First-principles data

Compound; Symmetry; Functional; Volume per atom [Å3/atom]; expt.
K2HgSnSb2; P3m1; r²SCAN+rVV10; 35.4; -
Ga8 Pt6 Zn1; No. 148; r2SCAN meta-GGA; 16.3; -
Na1 O7 S2 Tl1; No. 2; r2SCAN meta-GGA; 14.7; -
Ag1 Bi1 Br5 Tl1; No. 15; r²SCAN+rVV10; 33.1; -
La1 P2 Pd1 Rh1; No. 129; r2SCAN meta-GGA; 17.5; -
F6 In1 Na1 W1; No. 163; r²SCAN+U; 18.2; -
Na2SeO3; P21/c; r2SCAN meta-GGA; 13.7; volume 14.03 Å³/atom (293 K, diffraction)
Ag1 Cu1 O4 Sb1; No. 74; r²SCAN+U; 12.8; -
CuGeTeO6; C2/c; r²SCAN+U; 10.8; -
Ag1 Ge1 Rh1 Sr1; No. 129; r2SCAN meta-GGA; 22.9; -
Lu7 O12 Y1; No. 24; r2SCAN meta-GGA; 14.0; -
Ag1 Ga3 Zn4; No. 12; r2SCAN meta-GGA; 16.1; -